Compound, Space group, Theory, Remark, v_t (polycrystal) [km s⁻¹], Elastic Debye temperature θ_D [K], experiment
Cs3RbAuBr3, Amm2, PET-OMat-S (machine-learned potential), -, 1.144, 103.7, -
orthorhombic Al2As4BGa, "Pmm2, no. 25", GFN1-xTB (tight binding), -, 2.822, 346.9, -
monoclinic Sr3WO6 (tristrontium tungstate), "C2/m, no. 12", PBEsol, -, 2.434, 333.2, -
orthorhombic Mo2Ti, "Fmmm, no. 69", PBEsol, -, 3.095, 415.2, -
monoclinic Al3GaO8Ti, "Cm, no. 8", SevenNet-0 (machine-learned potential), -, 4.372, 657.1, -
monoclinic Cd3MgSSeTe2, "Pm, no. 6", PET-MAD-S 1.6 (machine-learned potential), -, 1.707, 183.1, -
orthorhombic Mg3Si4Y2Zn, "Fmmm, no. 69", HSE06, -, 3.504, 431.2, -
orthorhombic AsBeGeP, "I212121, no. 24", PBEsol, -, 3.732, 465.1, -
triclinic Rb2Se3Si, "P-1, no. 2", PBEsol, -, 1.199, 125.0, -
AgInTe2, P-4m2, r2SCAN, -, 1.556, 160.7, "AgInTe2 (chalcopyrite, I-42d): Debye temperature 156 K (calorimetric, 0 K value, low-temperature specific heat); AgInTe2 (diamond-like, I-42d): transverse speed of sound 1.516 km/s (ceramic, ultrasonic resonance interference)"
FeRuSi2, P4/mmm, r2SCAN, -, 3.858, 570.4, -
monoclinic BeHg2S5SeZn3, "Cm, no. 8", PBEsol, -, 2.184, 265.8, -
monoclinic CGe2Pb2Si3, "C2, no. 5", PET-MAD-S 1.6 (machine-learned potential), -, 2.573, 304.5, -
Mg3Mn2FePt6, Cmmm, MACE-MPA-0 (machine-learned potential), not the ground state, 2.109, 283.8, -
tetragonal LaO8V2Y, "I-4m2, no. 119", PBEsol, -, 3.031, 420.7, -
CaMg3AsSe2Cl, Immm, PET-OMAD-S (machine-learned potential), -, 2.989, 353.4, -